DFT results

Formula & Space group & Theory & Formation energy per atom [eV/atom] & experimental value \\
\hline
orthorhombic YAsO & Imm2, No. 44 & r2SCAN & -2.55 & - \\
orthorhombic perovskite sodium zinc fluoride & - & r2SCAN & -2.77 & formation enthalpy -1344 kJ/mol (powder, 298 K, solution calorimetry in nitric acid) \\
trigonal FeInIrO6 (iron indium iridium oxide) & P-31c, No. 163 & r2SCAN+U & -1.23 & - \\
tetragonal Ba2Pd4Sn3As (barium palladium tin arsenide) & P-4m2, No. 115 & r2SCAN & -0.75 & - \\